Calculated properties

Formula	Symmetry	System	Theory	Remark	Result	measured
InTi	P4/mmm	-	r²SCAN	-	ρ 7.114 g/cm³; average nearest-neighbor distance ⟨d_NN⟩ 2.983 Å; lattice parameter a 2.983 Å; unit-cell parameter c 4.268 Å; average nearest-neighbor distance at the 12-coordinate In site 2.995 Å	-
KMn3F7	Imma	-	PBE+U	-	formation energy from the elements -2.95 eV/atom	-
Cd5MgAs4	P-42m	-	PET-OMAD-S (machine-learned potential)	-	softest optical mode frequency at q = 0 (negative if unstable) -60.96 cm⁻¹	-
VZr2HfO8	C222	-	PBEsol	-	atomic volume 13.2 Å³ per atom	-
CaHfAu8Sb4	C2/m	-	PET-OMAD-S (machine-learned potential)	without LO-TO splitting	ω_max(Γ) 190 cm⁻¹	-
Pt7Co6Fe	P4/mmm	ε_biax = -0.5% in the (001) plane	MACE-MPA-0 (machine-learned potential)	-	atomic volume 13.6 Å³ per atom	-
ZrTaNbN3	C2/c	-0.5% uniaxial strain along [001]	PBE	-	longest center-to-vertex distance in the Nb coordination polyhedron 2.330 Å; average Poisson strain 0.156 %	-
GaVScAs	Pmn2_1	-	PBEsol	-	atomic volume 16.1 Å³ per atom	-
Al2Cr3WC2	P3m1	-	PET-OMat-S (machine-learned potential)	-	bulk modulus B 176 GPa	-
antimony (Sb)	Pm-3m	-	LDA	-	atomic volume 28.3 Å³ per atom	volume 31.55 Å³/atom (diffraction)
Co3MgO4	Pm	-	rigid-ion Morse (force field)	-	modulus of rigidity (Hill average) 32.64 GPa; Young's modulus (Voigt–Reuss–Hill average) 89.61 GPa; Poisson's ratio ν_H in the Hill approximation 0.373; longitudinal wave speed c_L in a polycrystal 5.922 km s⁻¹; v_t (polycrystal) 2.668 km s⁻¹; Debye temperature Θ_D from the average sound velocity 391.3 K	-
YNbPt2	Amm2	-	SevenNet-0 (machine-learned potential)	-	bulk modulus B 135 GPa	-
TiZrHf2N4	Pmm2	ε_biax = -2% in the (001) plane	PET-MAD-S 1.6 (machine-learned potential)	-	atomic volume 11.0 Å³ per atom	-
FePd3	P4/mmm	-	PBE	not the ground state	net magnetization 0.00 Bohr magnetons per atom	FePd3 (Cu3Au type, Pm-3m): saturation moment per atom 1.1 μB (atomically ordered, low temperature)
Pb2SiN2Cl2	C2/m	at 4 GPa	rVV10	-	lattice parameter a 11.23 Å; lattice constant b 3.722 Å; unit-cell parameter c 6.573 Å; ρ 6.583 g/cm³; average nearest-neighbor distance ⟨d_NN⟩ 2.162 Å; minimum first-shell coordination distance d_min of N 1.665 Å	-
Ti2TaNbAl12	Pmmm	-2% uniaxial strain along [100]	r²SCAN	-	atomic volume 15.5 Å³ per atom	-
TiZrHf2S8	P2/m	under uniaxial strain of +3% in the [010] direction	HSE06	-	theoretical direct band gap 1.262 eV	-
Ga3P2As	P3m1	-	GFN1-xTB (tight binding)	without LO-TO splitting	ω_max(Γ) 327 cm⁻¹	-
α-cesium fluorosulfite	-	ε_biax = -3% in the (001) plane	WC	-	electron band mass 3.30 mₑ	-
cubic lanthanum aluminum oxide	-	+2.4% (001) biaxial strain, out-of-plane dimension fixed	CHGNet 0.3.0 (machine-learned potential)	-	strain energy per atom 16.46 meV atom⁻¹; mean biaxial stress (tension positive) 9.200 GPa	-
wurtzite gallium antimonide	-	-	PET-MAD-S 1.6+D3(BJ) (machine-learned potential)	-	atomic volume 28.4 Å³ per atom	-
Sn2SO	-	two-dimensional crystal, strained +2% along both in-plane axes	HSE06@PBE	doubtful	EA 3.33 eV	-
GeSiCSn	Pmm2	-	PBE	-	formation energy from the elements 0.43 eV/atom	-
HfTi2NbO8	Imm2	-	r²SCAN+rVV10	-	net magnetization 0.08 Bohr magnetons per atom	-